DFT results

When ZrSiO4 (space group I-4m2) is calculated with MACE-MPA-0 (machine-learned potential), the VRH shear modulus G is 64.57 GPa, the Young's modulus E in the Hill approximation is 173.5 GPa, the stiffness matrix element C11 is 254.3 GPa, the stiffness matrix element C12 is 122.5 GPa, the stiffness matrix element C13 is 153.2 GPa and the stiffness matrix element C33 is 315.4 GPa. Experiment gives ZrSiO4 (zircon, I41/amd) a shear modulus of 98.5 GPa (293 K, resonant ultrasound spectroscopy) and a Young's modulus of 206 GPa.

We ran r²SCAN on RuWN (space group P4/nmm, No. 129) and found that its DOS within ~0.2 eV of E_F is 0.676 states/eV per atom.

We ran HSE06@PBE on GeSiN2O (space group P21) (-3% biaxial strain in the (100) plane) and found that its calculated E_g (direct) is 5.505 eV.

When quartz (SiO2) (space group P3_221, No. 154) (+2.25% [0001] uniaxial strain) is calculated with BKS (force field), the strain energy per atom is 2.007 meV atom⁻¹ and the uniaxial stress (tension positive) is 2.232 GPa.